Within HSE06@PBE, ordered AlP0.5As0.5 [P3m1] (+3% strain applied along the [0001] axis) is found to have a calculated direct gap E_g,dir of 2.877 eV.
Within HSE06@PBE, ordered LiCd0.5Zn0.5F3 [R3] (under biaxial strain of -1.5% in the (11-20) plane) is found to have a calculated direct gap E_g,dir of 6.314 eV.
Ba3B2As4 [P212121] (at 6 GPa) was studied in LDA, where its calculated direct gap E_g,dir equals 0.610 eV.
Within GW (G0W0 from PBE), Al2Se3 [Cc] is found to have a calculated direct gap E_g,dir of 3.183 eV. Measurements on it find a band gap of 3.1 eV (α, monoclinic).
Mg5Cd2O7 [C2/m] (under biaxial strain of -3% in the (001) plane) was studied in HSE, where its calculated direct gap E_g,dir equals 4.312 eV.
Within HSE06@PBE, K4AlTaCl12 [R-3m] (under biaxial strain of +2.4% in the (10-10) plane) is found to have a calculated direct gap E_g,dir of 2.907 eV.
Within HSE06@PBE, Ge3Si3N8 [C2] (+1.2% uniaxial strain along [001]) is found to have a calculated direct gap E_g,dir of 4.823 eV.
GaAlO3 [R3c] was studied in MS2, where its calculated direct gap E_g,dir equals 4.282 eV. Experimentally, GaAlO3 (alloy, R-3c) has a band gap of 6.45 eV (film, XPS energy-loss onset).
LiAgIn2S4 [I-4] was studied in HSE06@PBE, where its calculated direct gap E_g,dir equals 2.328 eV.
delafossite CuRhO2 [R-3m] was studied in optB88-vdW, where its calculated direct gap E_g,dir equals 1.093 eV.
Within GW (G0W0 from PBEsol), zinc-blende ZnS is found to have a calculated direct gap E_g,dir of 3.068 eV. As measured, ZnS (F-43m) has a band gap of 3.8 eV (cubic, single crystal).
GaAl2N3 [Cmc2_1] ((001)-plane biaxial strain: -2.4%, cell clamped out of plane) was studied in WC, where its calculated direct gap E_g,dir equals 3.655 eV. Experimentally, GaAl2N3 (alloy, P63mc) has a band gap of 4.87 eV (film, optical transmittance and reflectance).
Within HSE06@PBE, fluorite CdF2 [Fm-3m] (+1.6% biaxial strain in the (111) plane) is found to have a calculated direct gap E_g,dir of 5.383 eV. Experiment gives unstrained CdF2 (Fm-3m) a smallest direct gap of 8.7 eV.
kesterite Ag2ZnSiSe4 (+1% strain applied along the [100] axis) was studied in GGA-PBE, where its calculated direct gap E_g,dir equals 0.760 eV.
Within RPBE, HfZr2SiO8 [Pmmm] is found to have a calculated direct gap E_g,dir of 1.614 eV.
Ga2AlN3 [R3] (under biaxial strain of +2.4% in the (0001) plane) was studied in HSE06@PBE, where its calculated direct gap E_g,dir equals 3.301 eV. As measured, Ga2AlN3 (alloy, P63mc) has a band gap of 4.09 eV (film, photoluminescence peak).
Within GGA-PBEsol, a 2D sheet of Ta2NiO5 is found to have a calculated direct gap E_g,dir of 0.686 eV.
ordered Ge0.9Si0.1 [I-4m2] (+3.6% [001]/[100] shear strain) was studied in HSE, where its calculated direct gap E_g,dir equals 0.796 eV.
Within AM05, ordered AlSb0.25P0.75 [P-43m] (+1% strain applied along the [001] axis) is found to have a calculated direct gap E_g,dir of 0.471 eV.
Within HSE, Li2BiNbO6 [Amm2] is found to have a calculated direct gap E_g,dir of 1.843 eV.
PbZr3O4F6 [Fm-3m] was studied in LDA, where its calculated direct gap E_g,dir equals 3.439 eV.
Within GW (G0W0 from PBE), β-gallium(II) sulfide ((0001)-plane biaxial strain: +3%, cell clamped out of plane) is found to have a calculated direct gap E_g,dir of 2.084 eV. In the lab, unstrained GaS (P63/mmc) shows a smallest direct gap of 2.92 eV (modulated reflectance at room temperature).
Cd2SSe [P3m1] was studied in GW (G0W0 from PBE), where its calculated direct gap E_g,dir equals 1.537 eV.
Within PBE0@PBE, ordered Mg0.5Zn0.5Ge0.5Si0.5O3 [R3] is found to have a calculated direct gap E_g,dir of 6.044 eV.